Simulation summary

Crystal; Symmetry; System; Method; Remark; Result; observed
CaZn2Cu3; Cmmm; -; DFT-LDA; -; density of states within about 0.4 eV of the Fermi level 0.433 states/eV per atom; -
Ti2NbCN2; P-3m1, no. 164; -; PET-OMat-S (machine-learned potential); -; elastic constant C44 167.3 GPa; -
elemental tin; Imma, no. 74; (100) slab, 11.5 Å film; DFT (PBEsol); doubtful: it includes the strain energy of another functional's geometry; surface energy 0.46 J/m2; Sn (I41/amd): mean surface energy = 0.673 J/m² (at melting point, in vacuum, zero creep)
orthorhombic manganese monophosphide; -; (001) slab, 11.7 Å film; DFT (PBE); -; net magnetic moment 0.85 μB/atom; -
Tl6SeI5; P1, no. 1; middle pair; r2SCAN+rVV10; -; "calculated widest gap near the Fermi level 1.508 eV; calculated gap between filled and empty levels 0.000 eV"; -
OsRuAl4; C2/m, no. 12; -; PET-MAD-S 1.6+D3(BJ) (machine-learned potential); -; volume 13.6 Å³/atom; -
ScBSe3; I-4m2, no. 119; point defect Si_B, under -1.5% of biaxial strain in the (001) plane (on the ordered crystal's own axes), 1 in 5; DFT (PBE); -; density of states within about 0.4 eV of the Fermi level 0.160 states/eV per atom; -
PbBi; P4/mmm; (110) surface, 12.2 Å film; DFT (PBE); -; density of states within about 0.2 eV of the Fermi level 0.594 states/eV per atom; -
MgCdTe2; R3m; Ga substituting for Mg, under +0.75% of biaxial strain in the (0001) plane ({111} on the underlying cubic axes), 1 in 7; HSE06+D3(BJ); -; "calculated widest gap near the Fermi level 1.471 eV; calculated gap between filled and empty levels 0.000 eV; net spin moment of the cell 1 μB; largest spin moment on one atom 0.163 μB"; -
NaAuTe; P63/mmc, no. 194; (11-20) slab, 7.1 Å film; HSEsol; -; calculated band gap 2.24 eV; -
Bi4Te2Se; R-3m, no. 166; neutral point defect V_Se, 28-atom cell, from the pure elements; PET-OMat-S+D3(BJ) (machine-learned potential); -; formation energy 1.93 eV; -
Fe2CoNi; Cmcm, no. 63; (001) slab, 4.0 Å film; PET-OMat-S (machine-learned potential); -; surface energy 2.01 J/m2; -
MnP-type rhodium monogermanide; -; -; DFT (PBE); -; volume 15.5 Å³/atom; volume = 15.01 Å³/atom (diffraction)
TaMoCN; P3m1, no. 156; (11-20) slab, 8.8 Å film; DFT (PBE); -; "mean distance to the nearest neighbour 2.110 Å; distance between the film's outermost nuclei 7.164 Å; shortest distance between two atoms 2.041 Å"; -
2H-TaS2; P63/mmc; sheet, 2 layers; DFT (PBEsol); -; density of states within about 0.2 eV of the Fermi level 0.736 states/eV per atom; -
Ga3AlN2P2; Cmm2, no. 35; -; DFT-LDA; -; bulk modulus 127 GPa; -
ZrTiS3Se; P3m1, no. 156; point defect As_Se, 1 in 4; r2SCAN+D3(BJ); -; density of states within about 0.4 eV of the Fermi level 0.244 states/eV per atom; -
HfZr2N3; P-3m1, no. 164; -; SevenNet-0 (machine-learned potential); -; lowest optical phonon at the zone centre (negative if imaginary) 96.30 cm⁻¹; -
InGaTe2; R-3m, no. 166; point defect As_Te, 25% As; DFT (r2SCAN); -; "lattice constant a 4.166 Å; lattice constant c 20.59 Å; mean distance from the doped site to its 6 nearest neighbours 2.792 Å; change in volume per atom -7.127 %"; -
Ga8Se7S; P3m1; -; PBE+D3(BJ); -; "calculated widest gap near the Fermi level 0.801 eV; calculated gap between filled and empty levels 0.801 eV"; -
ZrGeSi; F222, no. 22; -; DFT-LDA; -; volume 16.6 Å³/atom; -
LaGa2; P6/mmm, no. 191; -; PET-OMAD-S (machine-learned potential); -; volume 23.0 Å³/atom; volume = 23.71 Å³/atom (diffraction)
Pb3SeTe2; I4/mmm, no. 139; (110) slab, 6.3 Å film; DFT (PBEsol); -; ionization energy 4.39 eV; -
Ba2CoO4; Pnma, no. 62; neutral point defect O_i, 28-atom cell; PBE+U; not the ground state; "net spin moment of the cell 18 μB; largest spin moment on one atom 3.160 μB"; -
potassium hexachloromolybdate(IV); Fm-3m, no. 225; (111) slab, 16.8 Å film; DFT (PBEsol); -; work function 5.14 eV; -
CdSn2O3; C2/m, no. 12; point defect N_O (next to 1 Cd and 3 Sn), 1 in 18; PBE+D3(BJ); -; substitution energy 3.58 eV; -
Li3Al2; R-3m; -; PW91; -; density of states within about 0.4 eV of the Fermi level 0.194 states/eV per atom; -
SnPtS2Se2; C2/m, no. 12; -; DFT (PBE); doubtful: the gap is so narrow that the bands may be inverted; mean electron effective mass 0.44 m_e; -
BiSbSe3; R3m, no. 160; 2D slab, 2 layers; rev-vdW-DF2; doubtful; electron affinity 5.24 eV; -
rhombohedral lithium metaniobate; R3c, no. 161; point defect Cl_O, 1 in 24; DFT-LDA; doubtful: the moment doesn't fit the electron count, so bands are partly filled on this k-mesh; "calculated widest gap near the Fermi level 3.053 eV; calculated gap between filled and empty levels 0.000 eV"; undoped LiNbO3 (R3c): band gap = 4.19 eV (ultraviolet reflectivity)
hafnium(IV) silicate; F-43m, no. 216; (110) slab, 8.7 Å film; HSE06@PBE; -; calculated band gap 2.42 eV; bulk HfSiO4 (amorphous): band gap = 6.0 eV
Sc3AlO6; R3; -; rigid-ion Morse (force field); -; "transverse speed of sound in a polycrystal 5.129 km/s; elastic Debye temperature 769.0 K"; -